DFT results

Crystal; Space group; Method; Remark; Result; measured
InAl3Sb4; P3m1; HSE06; -; "theoretical least direct gap 1.20 eV; theoretical band gap with spin-orbit coupling 0.94 eV"; -
Bi2PTe3IBr2; Cm; HSE06; -; theoretical least direct gap 1.48 eV; -
Lu2Si2O7; C2/m; HSE06; -; theoretical least direct gap 6.54 eV; optical gap = 7.15 eV (10 K, exciton peak in synchrotron VUV luminescence excitation)
pyrochlore TlNbO3; -; r²SCANh; -; "theoretical least direct gap 2.01 eV; theoretical band gap with spin-orbit coupling 0.99 eV; density 7.61 g/cm³; energy above competing phases 11 meV/atom"; -
Ga2SiO5; P-1; HSE06; -; theoretical least direct gap 5.68 eV; -
Cs2CuVTe4; Pca21; HSE06; -; "theoretical least direct gap 1.51 eV; theoretical band gap with spin-orbit coupling 1.43 eV"; -
ZnGaNOF6; Pnma; HSE06; -; theoretical least direct gap 4.26 eV; -
La2Ga3AlN6; P1; HSE06; -; theoretical least direct gap 2.99 eV; -
LiTiOF3; Pc; r²SCANh; -; "theoretical least direct gap 4.42 eV; density 3.32 g/cm³; energy above competing phases 7 meV/atom"; -
B2P2O7F2; R-3; HSE06; -; theoretical least direct gap 9.23 eV; -
HgZnSiO4; I-4; HSE06; -; theoretical least direct gap 3.42 eV; -
InTaNF3; Cmc21; HSE06; -; "theoretical least direct gap 1.94 eV; theoretical band gap with spin-orbit coupling 1.93 eV; density 4.81 g/cm³; energy above competing phases 178 meV/atom"; -
Li2MgS2; P-3m1; HSE06; -; "theoretical least direct gap 4.88 eV; density 2.13 g/cm³; energy above competing phases 20 meV/atom"; -
LuSb3O6; Pc; HSE06; -; theoretical least direct gap 3.72 eV; -
Mg2Hf3O8; P4332; r²SCAN0; -; "theoretical least direct gap 7.79 eV; density 7.19 g/cm³; energy above competing phases 92 meV/atom"; -
TlCu3In6GeSe13; R3; r²SCAN+rVV10; -; theoretical least direct gap 0.71 eV; -
InGa3Se4; P3m1; r²SCAN+rVV10; -; theoretical least direct gap 1.14 eV; -
WMoSi2P6; P-3m1; HSE06; -; theoretical least direct gap 0.88 eV; -
Na3Sm4BiRh5Ta3O24; P21/m; HSE06; 4f levels left out; theoretical least direct gap 2.24 eV; -
orthorhombic MgB12C2; -; HSE06; -; theoretical least direct gap 3.11 eV; -
MgSeO4; Imma; HSEsol; -; "theoretical least direct gap 5.33 eV; density 4.12 g/cm³; energy above competing phases 68 meV/atom"; -
RbSbTeO6; Imma; HSE06; -; theoretical least direct gap 3.16 eV; -
O3-LiCoO2; -; r²SCAN+U; -; theoretical least direct gap 2.94 eV; -
Bi2Ti2O7; Ima2; r²SCANh; -; "theoretical least direct gap 3.80 eV; theoretical band gap with spin-orbit coupling 3.42 eV; density 7.31 g/cm³; energy above competing phases 19 meV/atom"; Bi2Ti2O7 (Fd-3m): band gap = 3.0 eV